{"compound": "Sb4O2S2TeSe", "space_group": "P-1", "system": "P-1 order with 100% unlike pairs", "method": "r2SCAN+D3(BJ)", "calculated bandgap energy [eV]": 0.9}
{"compound": "lithium gallium oxide (LiGaO2)", "space_group": "R-3m", "method": "r2SCAN meta-GGA", "average volume per atom [Å^3/atom]": 11, "experiment": "LiGaO2 (Pna21): volume 10.75 Å³/atom (diffraction)"}